Calculated properties

PBE+D3(BJ) gives NbPtTe4 (space group C2/m) a formation energy of -0.24 eV/atom.
vdW-DF-C09 gives SnMg2GeO6 (space group R3) a mean electron effective mass of 0.30 m_e.
PBE+D3(BJ) gives As2Sb2SeTe5 (space group Pm) a volume of 28.4 Å³/atom.
PET-MAD-S 1.6 (machine-learned potential) predicts that WIrO5 (space group Amm2) has a shear modulus (Hill average) of 87.03 GPa, a Young's modulus (Hill average) of 229.3 GPa, a Poisson's ratio (Hill average) of 0.317, a longitudinal speed of sound in a polycrystal of 6.249 km/s, a transverse speed of sound in a polycrystal of 3.234 km/s and an elastic Debye temperature of 458.4 K.
HSE06@PBE gives NaInF4 (space group R-3m) a computed band gap of 6.37 eV.
r²SCAN+SOC predicts that rock-salt ScSe has a volume of 20.4 Å³/atom. Experimentally, it has a volume of 20.09 Å³/atom (diffraction).
DFT (PBE) predicts that SrAl2HfO6 (space group R32) has a volume of 10.5 Å³/atom.
PBEsol0 gives ordered Ge0.3Si0.7 (space group Imm2) a computed smallest direct gap of 1.578 eV.
HSE06 hybrid DFT gives Sn2Cs2Br3I3 (space group Pmmm) a computed smallest direct gap of 0.947 eV. In experiments on Sn2Cs2Br3I3 (alloy, Pm-3m), the band gap is 1.56 eV (diffuse reflectance).
DFT (PBEsol) gives PdO (space group Fm-3m) a density of states within about 0.2 eV of the Fermi level of 0.621 states/eV per atom, a mean Fermi velocity of 6.607 10⁵ m/s, a shear modulus (Hill average) of 17.89 GPa, a Young's modulus (Hill average) of 52.16 GPa and a Poisson's ratio (Hill average) of 0.458.
DFT (PBE) gives Hf3Zr2C5 (space group R-3m) (-1% uniaxial strain along [0001]) a volume of 12.5 Å³/atom.
DFT (PBEsol) gives TiHfSr3O7 (space group I4mm) (-0.75% strain applied along the [001] axis) a mean transverse strain of 0.170 %.
optB88-vdW gives TaN (space group P63/mmc) an elastic constant C33 of 799.4 GPa, an elastic constant C44 of 266.5 GPa, a Poisson's ratio (Hill average) of 0.243, a longitudinal speed of sound in a polycrystal of 6.331 km/s, a transverse speed of sound in a polycrystal of 3.688 km/s and an elastic Debye temperature of 550.9 K.
DFT (PBEsol) gives Ti2CaBaO6 (space group Amm2) a static dielectric constant of 37.5.
SevenNet-0 (machine-learned potential) predicts that IrRuSr4O8 (space group C2/m) ((010) in-plane biaxial strain of -3%) has a volume of 13.9 Å³/atom.
DFT (PBE) gives LiCdF3 (space group Pm-3m) a mean electron effective mass of 0.51 m_e.